Calculated properties

When YIr2O6 [P-31m] is calculated with r²SCAN, the calculated bandgap energy is 0.4 eV.
When Mg2GaAsN4 [Pmn21] is calculated with DD-r2SCANH with spin-orbit coupling, the calculated bandgap energy is 4.3 eV.
We ran r²SCAN on RbHfF5 [Cmce] and found that its calculated bandgap energy is 7.5 eV.
We ran HSEsol on CsErSiS4 [P212121] (remark: 4f levels left out) and found that its calculated bandgap energy is 3.9 eV.
When cubic ZrOS is calculated with HSE, the calculated bandgap energy is 3.5 eV.
Experiment gives InGaO3 (β-Ga2O3 type, C2/m) a band gap of 3.3 eV (approximate). When hexagonal InGaO3 [P63/mmc] is calculated with HSE, the calculated bandgap energy is 3.3 eV.
When CuGa2AsTe2 [I-4m2] is calculated with HSE, the calculated bandgap energy is 0.8 eV.
We ran r²SCAN on Mg3Ni2Ge [Fd-3m] and found that its calculated bandgap energy is 0.0 eV.
We ran QSGW on MgCd2Se3 [Imm2] and found that its calculated bandgap energy is 3.1 eV.
When BaTiO3 (perovskite, P4mm) is measured, the band gap is 3.3 eV (approximate). When hexagonal BaTiO3 [P63/mmc] is calculated with HSE, the calculated bandgap energy is 3.4 eV.
When Y4AuTe3 [R-3m] is calculated with r2SCAN+rVV10, the calculated bandgap energy is 0.0 eV.
We ran r2SCAN+rVV10 on ordered Mg0.5Zn0.5Te [P-4m2] and found that its calculated bandgap energy is 2.1 eV.
We ran DD-r2SCANH with spin-orbit coupling on Na2Bi4O7 [P-1] and found that its calculated bandgap energy is 3.9 eV.
In the lab, Sr2V2O7 (P-1) shows a band gap of 2.97 eV (powder, UV-visible absorption edge). We ran G0W0 with spin-orbit coupling on α-Sr2V2O7 [P-1] and found that its calculated bandgap energy is 6.0 eV.
We ran HSE on Li2SrSiTe4 [I-42m] and found that its calculated bandgap energy is 1.3 eV.
We ran HSE on lacunar spinel GaMo4S8 [F-43m] and found that its calculated bandgap energy is 0.8 eV.